First-principles data

| Formula | Symmetry | System | Functional | Result | experiment |
|---|---|---|---|---|---|
| cubic strontium ferrate(IV) | - | - | HLE17 | density of states within about 0.2 eV of the Fermi level 0.202 states/eV per atom; spin polarisation near the Fermi level 8.53 %; largest spin moment on one atom 3.421 μB | ordered moment 2.96 μB (for Fe, at 2 K, by neutron diffraction, on a single crystal) |
| Pt2SeO | P4/mmm | - | MVS | density of states within about 0.2 eV of the Fermi level 0.513 states/eV per atom; mean Fermi velocity 7.666 10⁵ m/s | - |
| BiO3Ti | P63/mmc | - | LDA | density of states within about 0.2 eV of the Fermi level 0.591 states/eV per atom | - |
| TaPd6Al | P4/mmm | +2% uniaxial strain along [001] | GGA-PBEsol | density of states within about 0.2 eV of the Fermi level 0.117 states/eV per atom; energy relative to the unstrained cell 3.630 meV/atom; uniaxial stress, positive in tension 4.049 GPa | - |